Simulation summary

O3SrTi(11-20) in R-3, rhombohedral, film thickness 10.7 Å by HISS → ionization potential 7.34 eV [experiment: O3SrTi (cubic perovskite, Pm-3m): ionisation energy = 7.5 eV ((001) face, photoelectron spectroscopy)]
BiInS3(001) in Pnma, orthorhombic, film thickness 6.5 Å by HISS → ionization potential 6.79 eV
AuLaO3(100) in P21/m, monoclinic, film thickness 15.3 Å by r2SCAN+rVV10 → ionization potential 4.39 eV
H2ILa in P-3m1, trigonal, 2D sheet, number of layers: 1 by MS-PBEl → ionization potential 6.15 eV
S3Y2(010) in Pnma, orthorhombic, film thickness 3.8 Å by r2SCAN → ionization potential 6.74 eV
YLuS3 in Cmcm, (110) surface, 14.3 Å film by r2SCAN+rVV10 → ionization potential 5.57 eV
Al2As2GaSb(010) in Imm2, orthorhombic, film thickness 18.5 Å by LDA → ionization potential 4.94 eV
O4SnZn2(110) in Cmmm, orthorhombic, film thickness 14.4 Å by SCAN+rVV10 → ionization potential 6.52 eV [experiment: O4SnZn2 (Fd-3m): ionisation energy = 7.94 eV]
FeP4, film with its surfaces parallel to the (110) planes, ~9 Å thick by HSE06 → ionization potential 5.90 eV
F6PdRb2(111) in Fm-3m, cubic, film thickness 9.9 Å by rev-vdW-DF2 → ionization potential 6.96 eV
BaZnSe2 in Pnma, (001) surface, 22.8 Å film by HSE06 → ionization potential 5.59 eV
Se2Te in R-3m, rhombohedral, 2D sheet, 2-layer-thick film by HISS → ionization potential 5.97 eV
RbSnInCl6 in P312, (11-20) surface, 7.0 Å film by HSE06 → ionization potential 7.45 eV
PtTe2 in C2/m, monoclinic, 2D sheet, number of layers: 1 by rVV10 → ionization potential 4.86 eV
H2KMnO5P(100) in Pmn21, orthorhombic, film thickness 8.5 Å by PBEsol (remark: not the ground state) → ionization potential 4.29 eV
AsBaCaF, film with its surfaces parallel to the (101) planes, ~8 Å thick, indexed on the ordered crystal's axes, outermost Ca replaced by Zn by EV93 → ionization potential 3.74 eV
ordered CdS0.6Te0.4(11-20) in R3m, rhombohedral, film thickness 4.3 Å by PBEsol → ionization potential 5.68 eV
I6Mg2V in P-31m, trigonal, 2D sheet, 2-layer-thick film by r2SCAN → ionization potential 5.45 eV
Cd2MgSTe2(010) in Cm, monoclinic, film thickness 6.6 Å by HSE06 → ionization potential 6.14 eV
C4Hf2SiTi(11-20) in P3m1, trigonal, film thickness 5.1 Å by r2SCAN → ionization potential 3.13 eV
SrPdTe in I41md, (110) surface, 14.1 Å film by SCAN+rVV10 → ionization potential 3.79 eV
Cl2FRb(110) in P4/mmm, tetragonal, film thickness 16.8 Å by r2SCAN+rVV10 → ionization potential 6.36 eV
CsHg2GaSe4 in I222, (001) surface, 9.1 Å film by HISS → ionization potential 6.48 eV
monoclinic AlNbO4(110), film thickness 7.2 Å by mTASK → ionization potential 7.22 eV
Cd3Cl2O2(010) in P21/c, monoclinic, film thickness 10.1 Å by rMGGAC → ionization potential 6.32 eV
Cl2IRbSn(110) in P21/m, monoclinic, film thickness 9.2 Å by HSE06 → ionization potential 6.64 eV
S3Sr(010) in Aea2, orthorhombic, film thickness 16.1 Å by PBEsol → ionization potential 4.99 eV
F4Pd, film with its surfaces parallel to the (100) planes, ~12 Å thick by HISS → ionization potential 11.08 eV
PtSSe3Zr in Cm, monoclinic, 2D sheet, number of layers: 1 by sX-LDA (remark: doubtful) → ionization potential 5.97 eV
HfS6SnTi in R3, rhombohedral, 2D sheet, number of layers: 1 by HSE06+D3(BJ) (remark: doubtful) → ionization potential 7.17 eV
I5In4Rb, film with its surfaces parallel to the (100) planes, approximately 11 Å thick, {310} in cubic notation, with gold replacing the outermost indium by LDA → ionization potential 5.06 eV
GaInSeTe in P3m1, trigonal, 2D sheet, 3-layer-thick film by HISS (remark: doubtful) → ionization potential 6.01 eV